DFT results

We ran HSEsol on Sn4Ge2Se3Te3 in P3m1 (+6.75% shear strain between [0001] and [11-20]) (remark: doubtful: the gap is so narrow that the bands may be crossed or inverted) and found that its theoretical smallest direct gap is 0.381 eV.
We ran DFT (PBE) on rhombohedral Ga1 In1 N2 in R3m, rhombohedral (-0.5% axial strain in the [0001] direction) and found that its theoretical smallest direct gap is 0.276 eV. When In0.5Ga0.5N (alloy, wurtzite, P63mc) is measured, the band gap is 1.75 eV (film, 295 K, optical absorption).
We ran GFN1-xTB (tight binding) on hexagonal Al1 B5 N6 in P-62m, hexagonal (uniaxial [1-100] strain of +3%, laterally clamped) and found that its theoretical smallest direct gap is 2.157 eV.
When a two-dimensional crystal of Pt1 S2 is calculated with LDA (VWN), the theoretical smallest direct gap is 1.862 eV.